Computed values

Q: What does r²SCAN give for B2 AuZn?
A: The volume is 15.7 Å³/atom.
Measurements on it find a volume of 16.23 Å³/atom (diffraction).

Task: estimate the GGA-PBE result for rhombohedral PrTiO<sub>3</sub> (R-3c).
Answer: volume 12.2 Å³/atom

Q: What does GGA-PBE give for MAX-phase V<sub>2</sub>GaN (+2% uniaxial strain along [0001])?
A: The volume is 11.9 Å³/atom.

Task: estimate the RPBE result for orthorhombic STO (Imma) (-0.5% uniaxial strain along [100]).
Answer: volume 12.4 Å³/atom
As measured, unstrained SrTiO3 (Pm-3m) has a volume of 11.91 Å³/atom (diffraction).